DFT results

According to RPBE, rhombohedral NaLuS$_2$ (R$\bar{3}$m, No. 166) has a formation enthalpy of -1.77 eV/atom. According to AM05, vacancy-ordered double perovskite Rb$_2$TeBr$_6$ has a formation enthalpy of -1.04 eV/atom. According to PBE+D3, rock-salt LaSb has a formation enthalpy of -1.26 eV/atom. In the lab, it shows a formation enthalpy of -1.54 eV/atom (NaCl type). According to DFT-r2SCAN, demicheleite-(I) (BiSI) (Pnma) has a formation enthalpy of -0.49 eV/atom. As measured, it has a formation enthalpy of -120 kJ/mol (at 298 K, by electromotive force measurements). At the LAK level, zircon-type YVO$_4$ shows a formation enthalpy of -3.33 eV/atom. According to DFT (LDA), monoclinic Tl$_2$Hg$_3$Se$_4$ (C2/c, No. 15) has a formation enthalpy of -0.22 eV/atom. At the r2SCAN+D4 level, tetragonal ThOSe (P4/nmm, No. 129) shows a formation enthalpy of -3.27 eV/atom. At the optB86b-vdW level, Ba2BiInSe5 (Cmc21) shows a formation enthalpy of -1.27 eV/atom. At the DFT-PBEsol level, cubic Laves phase YAl$_2$ shows a formation enthalpy of -0.55 eV/atom. In the lab, it shows a formation enthalpy of -160.4 kJ/mol (Calvet calorimetry). According to BEEF-vdW, 1T-VSe$_2$ has a formation enthalpy of -0.66 eV/atom. According to B3LYP, monoclinic CdP$_4$ (P2$_1$/c, No. 14) has a formation enthalpy of -0.12 eV/atom. At the DFT-PBE level, B2 ScAg (Pm$\bar{3}$m, No. 221) shows a formation enthalpy of -0.29 eV/atom. Experimentally, it has a formation enthalpy of -52.5 kJ/mol. According to r2SCAN+D4, monoclinic NaH$_3$Se$_2$O$_6$ (P2$_1$/c, No. 14) has a formation enthalpy of -1.10 eV/atom. Experiment gives NaH3Se2O6 (P21/c) a formation enthalpy of -1316.6 kJ/mol (single crystal, 298.15 K, solution/reaction calorimetry). At the OFR2 level, orthorhombic ZrPd (Cmcm, No. 63) shows a formation enthalpy of -0.69 eV/atom. Measurements on ZrPd (Cm) find a formation enthalpy of -122.6 kJ/mol (high-temperature mixing calorimetry at 1400 K). According to DFT-r2SCAN, orthorhombic Os$_2$Si$_3$ (Pbcn, No. 60) has a formation enthalpy of -0.45 eV/atom. In the lab, Os2Si3 (Pbcn) shows a formation enthalpy of -49.5 kcal/mol (298 K). According to revPBE, alpha-LiIO$_3$ has a formation enthalpy of -0.79 eV/atom. When it is measured, the formation enthalpy is -120.31 kcal/mol, or -1.0434 eV/atom (298 K).